Calculated properties

According to CAM-B3LYP, triclinic Cd2Mn2SSe3 (P1, #1) has a total magnetic moment per atom of 0.0 μ_B/atom.
According to TM, orthorhombic Cu2FeSiS4 (Pmn21, #31) (↑↓↑↓ spin order) has a total magnetic moment per atom of 0.0 μ_B/atom.
According to DFT (r2SCAN), cubic RaSrCaFeO6 (F-43m, #216) has a total magnetic moment per atom of 0.4 μ_B/atom.
According to hybrid DFT (HSE06), monoclinic Co-Ag-Cu compound CoAgCu6 (P2/m, #10) has a total magnetic moment per atom of 0.3 μ_B/atom.
At the DFT (LDA) level, cubic Cr-Rh compound CrRh3 (Pm-3m, #221) (uniaxial strain ∥ [111]: +3.6%, transverse dimensions constant) shows a total magnetic moment per atom of 0.3 μ_B/atom.
According to DFT (LDA), orthorhombic manganese aluminum boride (Mn3AlB4) (Pmmm, #47) has a total magnetic moment per atom of 0.2 μ_B/atom.
According to DFT (LDA), SrCu3Sn4O12 (Im-3) has a total magnetic moment per atom of 0.1 μ_B/atom.
According to hybrid DFT (HSE06), YFeCd5 (P4/mmm) (+0.8% biaxial strain in the (110) plane) (remark: not the ground state) has a total magnetic moment per atom of 0.0 μ_B/atom.
According to r2SCAN+rVV10, tetragonal Hf-Mn-Ni compound HfMn2Ni9 (I4/mmm, #139) (I4/mmm-type order, 67% pairs of dissimilar atoms) has a total magnetic moment per atom of 0.9 μ_B/atom.
According to TASK, triclinic C14H10Cl4FeO2S7 (P-1, #2) (4 GPa) has a total magnetic moment per atom of 0.1 μ_B/atom.
At the DFT (r2SCAN) level, FeAg2CuO4 (P2/m) (+6.75% shear strain between [010] and [001]) shows a total magnetic moment per atom of 0.4 μ_B/atom.
At the DFT (LDA) level, tetragonal potassium osmium sulfide (K3OsS4) (I4/mmm, #139) (cell parameters taken from Rb3OsS4) shows a total magnetic moment per atom of 0.0 μ_B/atom.
According to DFT (r2SCAN), orthorhombic vanadium iron carbide (VFe2C) (Pna21, #33) (uniaxial strain ∥ [100]: -2.25%, transverse dimensions constant) (remark: doubtful) has a total magnetic moment per atom of 0.8 μ_B/atom.
According to r2SCAN+SOC, FeCo2Ga (Fm-3m) has a total magnetic moment per atom of 1.3 μ_B/atom. In the lab, FeCo2Ga (Fm-3m) shows a saturation moment per atom of 1.292 μB.
According to hybrid DFT (HSE06), trigonal cobalt scandium oxide (Co2ScO6) (P-31m, #162) (cell parameters taken from Co2BiO6) has a total magnetic moment per atom of 0.3 μ_B/atom.
At the HISS level, L21 GdAg2In shows a total magnetic moment per atom of 1.8 μ_B/atom.
According to DFT-PBEsol, tetragonal Mn-Fe-Cd compound MnFe2Cd (P4/mmm, #123) has a total magnetic moment per atom of 2.1 μ_B/atom.
At the DFT (r2SCAN) level, tetragonal Cu-Co-In-Ga compound Cu2Co8In5Ga (I4/mmm, #139) shows a total magnetic moment per atom of 0.6 μ_B/atom.
According to DFT-PBEsol, Mn2Pd3Ag4Au2 (C2/m) (spins ferromagnetic) has a total magnetic moment per atom of 0.8 μ_B/atom.
According to DFT (r2SCAN), monoclinic Fe-Ni compound Fe7Ni3 (C2/m, #12) (+2% strain applied along the [001] axis) has a total magnetic moment per atom of 2.1 μ_B/atom. As measured, unstrained Fe0.7Ni0.3 (alloy, fcc, Fm-3m) has a saturation moment per atom of 1.16 μB (powder, 5 K, 5 μm single-crystal particles, magnetization curve extrapolation).
At the DFT-PBEsol level, Cu2MnSiS3Se (Cm) (at 5 GPa) shows a total magnetic moment per atom of 0.6 μ_B/atom.
According to HSE03, trigonal barium manganese oxide (Ba2MnO3) (P-3m1, #164) (8 GPa) has a total magnetic moment per atom of 0.8 μ_B/atom.
According to DFT-PBEsol, Co2Pt2NiAl5 (Amm2) (+2.4% uniaxial strain along [010]) has a total magnetic moment per atom of 0.0 μ_B/atom.
According to DFT-PBEsol, PuTl3 (Pm-3m) (+4.5% biaxial strain in the (111) plane) has a total magnetic moment per atom of 0.0 μ_B/atom.
According to mBEEF, triclinic MnC18N5H16O4 (P-1, #2) (uniaxial strain ∥ [001]: +4.5%, transverse dimensions constant) has a total magnetic moment per atom of 0.1 μ_B/atom.
According to DFT-PBEsol, orthorhombic Ag-Cu-Ru compound Ag3CuRu2 (Amm2, #38) ((001) in-plane biaxial strain of +0.75%) has a total magnetic moment per atom of 0.0 μ_B/atom.
According to DFT (r2SCAN), BaMnSb2O8 (C2/m) (on the lattice of BaMnAs2O8) has a total magnetic moment per atom of 0.2 μ_B/atom.
At the DFT-PBEsol level, cubic Fe-Ru compound FeRu7 (Fm-3m, #225) shows a total magnetic moment per atom of 0.2 μ_B/atom.
According to DFT (r2SCAN), tetragonal Sc-Co-Pt compound Sc3CoPt2 (P4/mmm, #123) (8 GPa) (remark: doubtful) has a total magnetic moment per atom of 0.1 μ_B/atom.
At the DFT (r2SCAN) level, rhombohedral ruthenium cobalt silicide (Ru3Co2Si5) (R-3m, #166) shows a total magnetic moment per atom of 0.2 μ_B/atom.
At the DFT-PBEsol level, MgTi2O4 (Fd-3m) shows a total magnetic moment per atom of 0.0 μ_B/atom.
At the LAK level, AlB2-type CrB2 (P6/mmm, #191) (+1% strain applied along the [0001] axis) shows a total magnetic moment per atom of 0.0 μ_B/atom.